Calculated properties

Task: estimate the PBEsol result for SrAg2GaSn in Imm2, no. 44.
Answer: heat of formation -0.36 eV atom⁻¹

Task: estimate the OFR2 result for Au3GaBi2 in I4/mmm.
Answer: heat of formation 0.00 eV atom⁻¹

Task: estimate the PBEsol result for zircon-type LuPO4 in I4_1/amd, no. 141.
Answer: heat of formation -3.07 eV atom⁻¹
Experimentally, LuPO4 (I41/amd) has a formation enthalpy of -1956 kJ/mol (powder, 298.15 K, oxide-melt solution calorimetry).

Task: estimate the LDA result for CdPbSSe in P3m1, no. 156.
Answer: heat of formation -0.44 eV atom⁻¹

Q: What does OFR2 give for Ca3NBi in P63/mmc?
A: The heat of formation is -1.10 eV atom⁻¹.

Task: estimate the PBEsol result for V3Zn in P4/mmm, no. 123.
Answer: heat of formation -0.01 eV atom⁻¹

Task: estimate the HSE06 result for Rb2Li2OBr2 in I4/mmm, no. 139.
Answer: heat of formation -1.57 eV atom⁻¹

Task: estimate the BEEF-vdW result for Sc8S5O7 in C2, no. 5 (remark: doubtful: it includes the strain energy of another functional's geometry).
Answer: heat of formation -2.78 eV atom⁻¹